[r2SCAN+U+rVV10] MnOF2 in P-1: theoretical band-gap energy = 2.18 eV
[GW (G₀W₀@HSE06)] Cu2CdSnTe2Se2 in Fmm2: theoretical band-gap energy = 0.69 eV
[GW (G₀W₀@HSE06)] Ca3Cu2Zn2As4 (calcium copper zinc arsenide) in P-3m1: theoretical band-gap energy = 0.94 eV
[GW (G₀W₀@r2SCAN)] Cu2CdGeSe2S2 in C2: theoretical band-gap energy = 1.12 eV
[HSE06] Ni3Cr2V(PO4)6 in R3: theoretical band-gap energy = 0.56 eV
[G₀W₀@HSE06] PbCu2O2 (lead copper oxide) in C2/c, on the r2SCAN structure: theoretical band-gap energy = 1.93 eV [experiment: band gap 1.7 eV (powder, optical measurement)]
[GW (G₀W₀@r2SCAN)] La3CrN5 in I4/mcm: theoretical band-gap energy = 1.05 eV
[HSE06] Rb2PaWO6 (rubidium protactinium tungsten oxide) in Fm-3m: theoretical band-gap energy = 0.38 eV
[HSE06] CeScH2Br4 in P-6m2: theoretical band-gap energy = 3.23 eV
[GW (G₀W₀@r2SCAN)] Pb2ZrTiO6 in P4mm: theoretical band-gap energy = 3.26 eV
[HSE06] Ce2SnAt2 in R-3m: theoretical band-gap energy = 0.50 eV
[HSE06] NaLi2HfF8 (sodium lithium hafnium fluoride) in I-4: theoretical band-gap energy = 0.18 eV